Computed values

r²SCAN predicts that MgCdO2 (Pmmn) has a cell volume per atom of 11 Å³ per atom.
r²SCAN gives MgAu2Bi (P4/mmm) a cell volume per atom of 21 Å³ per atom.
r2SCAN+U+rVV10 predicts that monoclinic AcMn2I8 (C2/m, #12) has a cell volume per atom of 46 Å³ per atom.
r2SCAN+U predicts that orthorhombic Sr4MnPdO8 (Cmmm, #65) has a cell volume per atom of 13 Å³ per atom.
r2SCAN+rVV10 gives Cs2AgCuCl4 (Fddd) a cell volume per atom of 30 Å³ per atom.
r²SCAN predicts that rhombohedral RhPt (R-3m, #166) has a cell volume per atom of 15 Å³ per atom.
r²SCAN gives triclinic Cu2F5 (P-1, #2) a cell volume per atom of 12 Å³ per atom.
r²SCAN predicts that triclinic BaAuF6 (P-1, #2) has a cell volume per atom of 15 Å³ per atom.
r²SCAN gives cubic Ti2ReOs (Fm-3m, #225) a cell volume per atom of 15 Å³ per atom.
r²SCAN gives orthorhombic Eu2SnO4 (Pbam, #55) a cell volume per atom of 15 Å³ per atom.
r²SCAN predicts that trigonal SrMgCo2Ge2 (P-3m1, #164) has a cell volume per atom of 18 Å³ per atom.
r²SCAN gives LaCe3Sm2N6 (C2/m) a cell volume per atom of 17 Å³ per atom.
r²SCAN predicts that trigonal Ti4Al2CO (P-3m1, #164) has a cell volume per atom of 13 Å³ per atom.
r2SCAN+rVV10 gives Na4Dy3ErSe8 (R-3m) a cell volume per atom of 25 Å³ per atom.
r²SCAN predicts that Y2PdGa7 (P4mm) has a cell volume per atom of 19 Å³ per atom.
r2SCAN+rVV10 predicts that monoclinic Cs2BaNpSe4 (P2/m, #10) has a cell volume per atom of 36 Å³ per atom.
r2SCAN+rVV10 predicts that triclinic Cs4NiP2S8 (P-1, #2) has a cell volume per atom of 30 Å³ per atom.
r²SCAN gives tetragonal Ba5ZnIn4 (P4/mmm, #123) a cell volume per atom of 38 Å³ per atom.
r²SCAN predicts that Ti3Cu4Si4 (Immm) has a cell volume per atom of 14 Å³ per atom.
r²SCAN gives monoclinic HfRh3Si2 (C2/m, #12) a cell volume per atom of 15 Å³ per atom.
r²SCAN predicts that cubic V3PtC (Pm-3m, #221) has a cell volume per atom of 12 Å³ per atom.
r²SCAN predicts that monoclinic Ba2VO3(PO4) (Cm, #8) has a cell volume per atom of 17 Å³ per atom.
In experiments on C8H10N2O4 (P-1), the volume is 8.93 Å³/atom (100 K, diffraction). r2SCAN+rVV10 predicts that triclinic C8H10N2O4 (P-1, #2) has a cell volume per atom of 8 Å³ per atom.
r2SCAN+rVV10 gives C8H5ClN2O2 (P21/c) a cell volume per atom of 10 Å³ per atom.